Simulation summary

* CaFeOS (#63): MACE-MPA-0 (machine-learned potential) frequency of the lowest Γ-point optical mode (negative values denote imaginary frequencies) -101.7 1/cm
* Bi2O2Se (I4/mmm): PET-OMAD-S (machine-learned potential) (remark: without LO-TO splitting) highest-frequency Γ mode without LO–TO splitting 410 1/cm
* ordered W$_{0.5}$Mo$_{0.5}$Te$_{2}$ (#8), uniaxial strain ε = +0.8% along [010]: rev-vdW-DF2 first-shell W bond distance (max.) 2.741 Å, mean ε$_{trans}$ -0.219 %
* TaVC$_{2}$ (#187), uniaxial [0001] strain of +2%, laterally clamped: DFT (LDA) (remark: doubtful) average Fermi velocity 3.583 10⁵ m/s
* MoCrO$_{6}$ (#38), (001) plane strained biaxially by +1.5%, remaining dimensions unchanged: DFT-PBEsol electron band mass 1.00 m₀
* wurtzite AlN (P63mc): r²SCAN+D3(BJ) average volume per atom 10 Å^3/atom; vs measured: volume = 10.43 Å³/atom (diffraction)
* ScGaAl$_{2}$O$_{6}$ (#155), R32 ordered phase, 25% dissimilar pairs: SevenNet-l3i5 (machine-learned potential) average volume per atom 10 Å^3/atom
* VNbS$_{4}$ (#14): DFT-PBEsol near-Fermi-level density of states (DOS, window half-width ≈ 0.4 eV) 0.626 states/eV per atom, spin polarisation of the electronic states near the Fermi level 16.69 %, highest spin moment of any atom 0.781 μB
* ScGeBiTe4, sheet: DFT (LDA) (remark: doubtful) EA 5.1 eV
* GeSi5N8 (Pm), -3% uniaxial strain along [010]: DFT-PBE first-shell N bond distance (max.) 1.841 Å, mean ε$_{trans}$ 0.541 %
* PtIn$_{2}$ (#225), (001) biaxial strain, ε = +2%: DFT-r2SCAN near-Fermi-level density of states (DOS, window half-width ≈ 0.2 eV) 0.373 states/eV per atom, average Fermi velocity 11.60 10⁵ m/s, ΔE vs. the undeformed cell 6.988 meV/atom, direction-averaged in-plane stress σ$_{ip}$ (positive for tension) 2.567 GPa
* SnSrTi2O6 (P4mm): DFT-PBEsol (remark: doubtful) c-axis lattice parameter 8.065 Å
* ordered CoGe$_{0.5}$Si$_{0.5}$ (#4), uniaxial [100] strain of +1.5%, laterally clamped: MACE-MPA-0+D3(BJ) (machine-learned potential) ΔE vs. the undeformed cell 3.013 meV/atom, uniaxial normal stress (compression negative) 5.535 GPa
* Nb2RuCo3 (P63/mmc): DFT-PBEsol enthalpy of formation -0.2 eV per atom
* BaSrZr2O6 (I-42m): DFT-PBEsol enthalpy of formation -3.4 eV per atom
* GaB$_{2}$N$_{2}$P (#156), under an applied pressure of 16 GPa: HSE06@PBE calculated band gap 1.3 eV
* Hf$_{2}$NbMoN$_{4}$ (#187): DFT-PBEsol length of lattice vector a 2.999 Å, c-axis lattice parameter 10.98 Å, density ρ 11.68 g/cm³, average nearest-neighbor distance ⟨d$_{NN}$⟩ 2.194 Å, minimum distance from Nb to its nearest neighbors 2.189 Å, first-shell Nb bond distance (max.) 2.189 Å
* Fe6ZnSi (P2/m), +1.6% uniaxial strain along [100]: DFT-PBE near-Fermi-level density of states (DOS, window half-width ≈ 0.2 eV) 0.631 states/eV per atom, spin polarisation of the electronic states near the Fermi level -6.82 %, highest spin moment of any atom 2.504 μB, ΔE vs. the undeformed cell 2.368 meV/atom, uniaxial normal stress (compression negative) 4.026 GPa
* Cu2FI (Pmc21): DFT-PBE (remark: without LO-TO splitting) highest-frequency Γ mode without LO–TO splitting 369 1/cm
* GaBNP (#187): PBE+D3(BJ) (remark: without LO-TO splitting) highest-frequency Γ mode without LO–TO splitting 971 1/cm
* tetragonal WSi2 (I4/mmm): PET-MAD-S 1.6 (machine-learned potential) (remark: without LO-TO splitting) highest-frequency Γ mode without LO–TO splitting 447 1/cm; vs measured: WSi2 (I4/mmm): highest zone-centre phonon = 450 cm⁻¹ (film, Raman scattering)
* V2STe2 (P-6m2), spins alternating (0001) planes: DFT-PBEsol density ρ 6.070 g/cm³, average nearest-neighbor distance ⟨d$_{NN}$⟩ 2.489 Å
* ScInAlN3 (Imm2): PET-OMat-S+D3(BJ) (machine-learned potential) average volume per atom 11 Å^3/atom
* ordered In$_{0.5}$Al$_{0.5}$Bi (#160), with the lattice vectors of InAlSb$_{2}$: PBE+D3 second-order elastic constant C$_{44}$ 15.37 GPa, Poisson's ratio (Hill) 0.362, isotropic aggregate V$_{P}$ 3.372 km/s, transverse elastic wave velocity in the polycrystal 1.569 km/s, Debye temperature from elastic constants 164.5 K
* Hg$_{2}$MgS$_{2}$Se (#119): DFT-PBEsol enthalpy of formation -0.6 eV per atom
* WNb2C3 (P-3m1), at 10 GPa: DFT-PBE average volume per atom 11 Å^3/atom
* thortveitite-type magnesium diarsenate (#12), (010) biaxial strain, ε = +1.5%: DFT-PBE (remark: without LO-TO splitting) highest-frequency Γ mode without LO–TO splitting 911 1/cm; vs measured: unstrained Mg2As2O7 (C2/m): highest zone-centre phonon = 1006 cm⁻¹ (powder, highest infrared absorption maximum)
* NiMo$_{2}$ (#225): DFT-PBE enthalpy of formation 0.7 eV per atom
* Ge$_{2}$NBr, two-dimensional crystal, with the lattice vectors of Ge$_{2}$NI: SevenNet-l3i5 (machine-learned potential) frequency of the lowest Γ-point optical mode (negative values denote imaginary frequencies) -123.5 1/cm
* ordered ZrTa$_{0.5}$Nb$_{0.5}$N$_{2}$ (#187), (11-20) plane strained biaxially by +1.5%, remaining dimensions unchanged: DFT-r2SCAN near-Fermi-level density of states (DOS, window half-width ≈ 0.2 eV) 0.389 states/eV per atom
* silicon(IV) oxide (#15): HSE06@PBE calculated minimum vertical band gap 7.416 eV; vs measured: SiO2 (P42/mnm): optical gap = 8.75 eV (single crystal, 290 K, optical absorption threshold)
* Cs$_{2}$In$_{2}$Br$_{3}$F$_{3}$ (#160), (0001) biaxial strain, ε = +2.4%: DFT (LDA) average volume per atom 27 Å^3/atom